First-principles data

Compound  Space group  Functional  Result  lab value
rocksalt ScN  Fm-3m  r2SCAN  mass per unit volume 4.270 g/cc; average nearest-neighbor distance ⟨d_NN⟩ 2.255 Å; unit-cell parameter a 4.510 Å; average nearest-neighbor distance at the 6-coordinate Sc site 2.255 Å  density 4.21 g/cm³ (cubic, theoretical (fully dense) density), a = 4.498 Å (powder X-ray diffraction)
Ge2TeSe6  C2/m  r2SCAN+rVV10  mass per unit volume 5.593 g/cc; average nearest-neighbor distance ⟨d_NN⟩ 2.591 Å; unit-cell parameter a 16.21 Å; b 3.704 Å; c-axis lattice parameter 7.624 Å; β (conventional cell) 104.4 degrees  -
C3H3ClN2O3  P21/m  HSE06+D3  mass per unit volume 1.781 g/cc; average nearest-neighbor distance ⟨d_NN⟩ 1.256 Å; unit-cell parameter a 6.739 Å; b 6.250 Å; c-axis lattice parameter 6.935 Å; β (conventional cell) 106.0 degrees  -
SnCd6Se5Te2  R3m  HSE06  mass per unit volume 5.396 g/cc; average nearest-neighbor distance ⟨d_NN⟩ 2.725 Å; unit-cell parameter a 4.404 Å; c-axis lattice parameter 79.32 Å; average nearest-neighbor distance at the 4-coordinate Sn site 3.039 Å  -
CoNiCl6  P-31m  r2SCAN+rVV10  mass per unit volume 3.228 g/cc; average nearest-neighbor distance ⟨d_NN⟩ 2.242 Å; unit-cell parameter a 5.899 Å; c-axis lattice parameter 5.638 Å; average nearest-neighbor distance at the 6-coordinate Co site 2.235 Å  -
Ti6NiAl  Pm-3  r2SCAN  mass per unit volume 4.931 g/cc; average nearest-neighbor distance ⟨d_NN⟩ 2.510 Å; unit-cell parameter a 5.008 Å; average nearest-neighbor distance at the 14-coordinate Ti site 2.910 Å  -
Rb2Ag2TiSe4  C222  HSE06  mass per unit volume 4.641 g/cc; average nearest-neighbor distance ⟨d_NN⟩ 2.719 Å; unit-cell parameter a 6.246 Å; b 13.86 Å; c-axis lattice parameter 6.204 Å; average nearest-neighbor distance at the 4-coordinate Ti site 2.411 Å  -
NaHSe  Ama2  rev-vdW-DF2  mass per unit volume 2.526 g/cc; average nearest-neighbor distance ⟨d_NN⟩ 1.973 Å; unit-cell parameter a 7.893 Å; b 7.362 Å; c-axis lattice parameter 4.660 Å; shortest Na nearest-neighbor distance 2.935 Å  -